SevenNet-0 (machine-learned potential) predicts that cubic MgMn₄Sn [F4̄3m, no. 216] has an energy of formation of 0.17 eV/atom.

HSE06+D3 gives Y2O2BrI [P4mm] a lowest optical phonon at the zone centre (negative if imaginary) of 55.07 cm⁻¹.

DFT (PBEsol) predicts that monoclinic ordered Al₀.₅Ga₀.₅N [Cm, no. 8] has a bulk modulus of 196 GPa.

PET-OMat-S (machine-learned potential) predicts that triclinic YZr₄O₉ [P1, no. 1] (at 2.5 GPa) has a lowest optical phonon at the zone centre (negative if imaginary) of 104.9 cm⁻¹.

SevenNet-0 (machine-learned potential) gives rhombohedral Ti₂GeO [R3̄m, no. 166] (remark: doubtful: the cell is unstable against strain in DFT) a shear modulus (Hill average) of 46.90 GPa, a Young's modulus (Hill average) of 128.3 GPa, an elastic constant C11 of 225.3 GPa, an elastic constant C12 of 115.6 GPa, an elastic constant C13 of 136.0 GPa and an elastic constant C33 of 226.3 GPa.

HSEsol gives monoclinic ordered Mg₀.₅Zn₀.₅O [C2/m, no. 12] (at 2.5 GPa) a theoretical smallest direct gap of 4.263 eV. Experiment gives Mg0.5Zn0.5O (alloy, P63mc) a band gap of 4.5 eV (film).

HSE06 hybrid DFT gives trigonal LuCuSSe [P3m1, no. 156] a theoretical smallest direct gap of 2.792 eV.

AM05 predicts that orthorhombic In₃PAsSb [C222₁, no. 20] has an energy of formation of -0.16 eV/atom.

DFT (PBEsol) predicts that BaPbMgO2Br2 [Cm] has an energy of formation of -2.01 eV/atom.

HSE06 hybrid DFT gives tetragonal Ta₂NbGa₂ [P4/mbm, no. 127] a volume of 16.5 Å³/atom.

DFT-LDA gives rhombohedral InS [R3̄m, no. 166] (-3% biaxial strain in the (0001) plane, other dimensions held) an energy relative to the unstrained cell of 16.25 meV/atom and a mean in-plane stress, positive in tension of -3.680 GPa.

HSE06 hybrid DFT predicts that triclinic BaSrPd₄Sn₄ [P1̄, no. 2] (remark: doubtful) has an energy of mixing from BaPd2Sn2 and SrPd2Sn2 in the C2/m structure of 3.661 meV/atom.